double perovskite AlNbO6Sr2 (under biaxial strain of +1% in the (111) plane) was studied in HSE06, where its unit-cell parameter a equals 7.811 Å, its crystal density equals 5.453 g/cm3, its mean nearest-neighbor separation equals 2.095 Å, its d_min(Nb–first shell) equals 1.978 Å, its longest Nb bond length in the first coordination shell equals 1.978 Å and its perpendicular strain ε⊥ along the (111) normal equals -0.531 %. In experiments on unstrained AlNbO6Sr2 (Fm-3m), a = 7.786 Å (experimental cell edge). Within r2SCAN, N2ScY [R3m] is found to have a unit-cell parameter a of 3.326 Å, a c-axis lattice parameter of 65.15 Å, a crystal density of 5.168 g/cm3 and a mean nearest-neighbor separation of 2.340 Å. Within r2SCAN, Al3Ga4N5P2 [Cm] is found to have a unit-cell parameter a of 24.47 Å, a b lattice parameter of 3.344 Å, a c-axis lattice parameter of 4.619 Å, a crystal density of 4.397 g/cm3, a mean nearest-neighbor separation of 1.973 Å and a conventional unit-cell parameter β of 100.7 deg. Within r2SCAN, tetragonal HfO2 (under biaxial strain of +1.5% in the (110) plane) is found to have a unit-cell parameter a of 3.577 Å, a c-axis lattice parameter of 5.251 Å, a crystal density of 10.40 g/cm3, a mean nearest-neighbor separation of 2.051 Å, a d_min(Hf–first shell) of 2.051 Å and a longest Hf bond length in the first coordination shell of 2.415 Å. Experimentally, unstrained HfO2 (phase not stated) has a density of 10.2 g/cm³.